Simulation summary

At the vdW-DF2 level, O1 Sb2 Se2 (#36) shows an electron effective mass of 0.30 m0. According to DFT-r2SCAN, Ge3 Hf4 Nb2 Si1 Ta2 (#5) has a ρ of 11.52 g cm⁻³, a ⟨dNN⟩ of 2.741 angstrom, a lattice constant a of 5.433 angstrom, a b lattice parameter of 14.73 angstrom, a lattice constant c of 5.433 angstrom and a lattice angle β of the conventional cell of 91.02 °. At the AM05 level, HfZrTi2Si4 (Pm) shows a formation energy per atom of -0.92 eV per atom. At the PET-OMat-S (machine-learned potential) level, Ca2 Cu1 N1 Rh1 (#123) shows a single-crystal elastic constant C44 of 26.41 GPa, a Poisson's ratio νH in the Hill approximation of 0.268, a longitudinal sound velocity vl (polycrystalline) of 5.296 km s⁻¹, a polycrystalline shear wave velocity of 2.984 km s⁻¹ and a Debye characteristic temperature from elastic data of 371.7 K. According to DFT-r2SCAN, In1 N3 Sc1 Y1 (#107) (remark: doubtful) has an electron effective mass of 0.34 m0. At the MACE-MPA-0 (machine-learned potential) level, Al4 In2 P3 Sb3 (#156) (remark: without LO-TO splitting) shows a highest-frequency Γ mode without LO–TO splitting of 409 cm^-1. According to DFT-PBEsol, Hf2IrCu (Fm-3m) has a lowest zone-centre optic mode frequency (negative when imaginary) of 74.73 cm^-1. At the TASK level, Ca2 Fe1 O3 (#164) shows a maximum local spin moment of 3.728 μ_B. According to DFT-r2SCAN, AgSb2Sn (P4mm) has a formation energy per atom of 0.31 eV per atom. At the DFT-HSE06 level, BaAl2Se4 (Cccm) (on the lattice of BaAl2S4) shows a calculated electronic band gap of 3.83 eV. At the PET-OMAD-S (machine-learned potential) level, Al2 Au2 S1 Se3 (#5) shows a formation energy per atom of -0.49 eV per atom. At the DFT-r2SCAN level, Cu2 S1 Se5 Sn2 Y2 (#1) shows a Debye characteristic temperature from elastic data of 215.2 K. According to PET-OMat-S (machine-learned potential), Ca4 Pd1 Pt1 (#12) has a Hill shear modulus of 4.60 GPa, a Hill-averaged Young's modulus of 12.76 GPa, a Poisson's ratio νH in the Hill approximation of 0.386, a longitudinal sound velocity vl (polycrystalline) of 2.518 km s⁻¹, a polycrystalline shear wave velocity of 1.084 km s⁻¹ and a Debye characteristic temperature from elastic data of 114.1 K. At the DFT-HSE06 level, silicon(IV) oxide (#12) shows a calculated electronic band gap of 8.13 eV. Experiment gives SiO2 (quartz, P3121) a band gap of 9.0 eV (approximate). At the DFT-HSE06 level, Li1 Rb1 Se1 (#187) shows an electron effective mass of 0.30 m0. According to DFT-r2SCAN, KNbO3 (P4mm) (-2% uniaxial strain along [001]) (remark: without LO-TO splitting) has a highest-frequency Γ mode without LO–TO splitting of 582 cm^-1. Measurements on unstrained KNbO3 (orthorhombic perovskite, Amm2) find a highest zone-centre phonon of 602 cm⁻¹ (ceramic, 300 K, Raman scattering). According to MACE-MPA-0 (machine-learned potential), Ag1 S1 Sc1 Se1 (#166) (remark: without LO-TO splitting) has a highest-frequency Γ mode without LO–TO splitting of 278 cm^-1. At the DFT-r2SCAN level, Ge1 Nb1 Ni1 (#186) (constrained to the ZrNiGe lattice) shows a resistivity ρ at 300 K of 110.9 μΩ cm. At the DFT-PBEsol level, Rb2HgGeSe4 (I-4) shows a formation energy per atom of -0.68 eV per atom. At the evGW0@r²SCAN level, Au1 Ba2 Bi1 (#225) shows a calculated minimum direct band gap of 1.314 eV. According to SevenNet-0 (machine-learned potential), Cr3Si-type Nb3Si has a formation energy per atom of -0.34 eV per atom. According to r²SCAN+rVV10, Hg1 Mg2 O6 Zn3 (#156) has a mean atomic volume of 12.5 Å3/atom. According to BLYP, Ca2 Cl6 Cs1 Na1 (#146) has a mean atomic volume of 31.7 Å3/atom. At the PET-OMAD-S (machine-learned potential) level, Al4 Cd1 Sb4 Te1 (#160) shows a bulk modulus B of 50 GPa.